Simulation summary

As measured, In4Se3 (Pnnm) has a Debye temperature of 198 K (from elastic constants, ultrasonic pulse-echo). We ran HSE06 hybrid DFT on In4Se3 in Pnnm and found that its Debye temperature is 175 K.

Experiment gives CsCl (Pm-3m) a Debye temperature of 166 K. When B2 CsCl is calculated with r2SCANh, the Debye temperature is 167 K.

When SnNiTi (F-43m) is measured, the Debye temperature is 417 K (calorimetric, low-temperature specific heat). When half-Heusler SnNiTi is calculated with HSE06+D3, the Debye temperature is 437 K.

In the lab, La2S3 (Pnma) shows a Debye temperature of 317 K (α). When alpha-La2S3 is calculated with HSEsol, the Debye temperature is 318 K.

When orthorhombic Ni12LaB6 in No. 36 is calculated with B3LYP, the Debye temperature is 502 K.

Measurements on B4C (R-3m) find a Debye temperature of 1300 K (rhombohedral). We ran r2SCANh on rhombohedral B4C in R-3m and found that its Debye temperature is 1481 K.

Experimentally, NbC (Fm-3m) has a Debye temperature of 742 K (from elastic constants, per gram-atom basis, average or preferred value). We ran r2SCANh on rocksalt NbC and found that its Debye temperature is 792 K.

As measured, Mg2Ge (Fm-3m) has a Debye temperature of 363 K (300 K). When antifluorite Mg2Ge in No. 225 is calculated with PBE0, the Debye temperature is 463 K.